crystal; space group; case; functional; remark; result; lab value
ScInN2; R-3m; -; vdW-DF-cx; doubtful: it includes the strain energy of another functional's geometry; E_f -1.18 eV atom⁻¹; -
AsAlNSb; R3m; -; PBEsol; -; volume 20.1 A^3/atom; -
body-centered cubic V; -; under 16 GPa pressure; LDA; -; volume 11.8 A^3/atom; V (Im-3m) at ambient pressure: volume 13.85 Å³/atom (300 K, diffraction)
O3-NaCoO₂; -; under biaxial strain of +1% in the (0001) plane, other dimensions fixed; mBJ; -; calculated minimum direct band gap 4.078 eV; -
tetragonal ScAlN₂; No. 115; under biaxial strain of +1% in the (001) plane; HSE03; -; calculated minimum direct band gap 3.954 eV; -
hcp Mg; P63/mmc; -3% biaxial strain in the (0001) plane; r2SCAN; -; volume 21.9 A^3/atom; unstrained Mg (P63/mmc): volume 23.24 Å³/atom (diffraction)
AlB2-type TiB2; P6/mmm; -; r2SCAN; -; "D(E) averaged from about 0.2 eV below to about 0.2 eV above EF 0.129 states/eV per atom; direction-averaged ωp 3.793 eV; unscreened plasma energy in the basal plane 3.891 eV; c-axis Drude plasma frequency 3.590 eV; ρ0λ averaged over transport directions 21.99 10⁻¹⁶ Ω m²; product of resistivity and electron mean free path in the ab plane 20.31 10⁻¹⁶ Ω m²"; -
B2 CoAl; No. 221; -; PBEsol; -; volume 11.2 A^3/atom; -
tetragonal Cs₂ICl; No. 123; -; PBEsol; doubtful: the cell and its end members may not have kept one structure; mixing energy relative to CsCl and CsI in the Pm3̄m structure 44.17 meV/atom; -
rhombohedral TlBiS₂; No. 166; -; GW (G0W0@PBE); -; calculated energy band gap 0.54 eV; band gap 0.4 eV
InCu2Sb; P-6m2; -; optB88-vdW; -; volume 20.0 A^3/atom; -
cubic CaBr₂; No. 225; -; r2SCAN; -; calculated minimum direct band gap 4.362 eV; -
ZnO; -; [0001] axis strained uniaxially by +1.5%; MACE-MPA-0 (machine-learned potential); -; "energy difference ΔE with respect to the unstrained lattice 1.267 meV/atom; applied uniaxial stress (σ > 0 for tension) 2.211 GPa"; -
trigonal LuCuS₂; No. 156; with the lattice vectors of ScCuS₂; PBEsol; -; "mean NN distance 2.310 angstrom; avg. NN distance at the Lu site (6 neighbors) 2.617 angstrom"; -
tetragonal ZrNbC₂; No. 123; m/n superlattice, m = 1, n = 1; PBEsol; -; "volumetric mass density 7.326 g/cm³; mean NN distance 2.268 angstrom; length of lattice vector a 3.225 angstrom; cell length c 4.535 angstrom; avg. distance from Zr to its 6 NNs 2.276 angstrom; avg. distance from Nb to its 6 NNs 2.276 angstrom"; -
Cs₂AgSbCl₆ double perovskite; No. 225; under biaxial strain of +3.6% in the (111) plane; GLLB-SC; -; electron effective mass m* 0.36 mₑ; -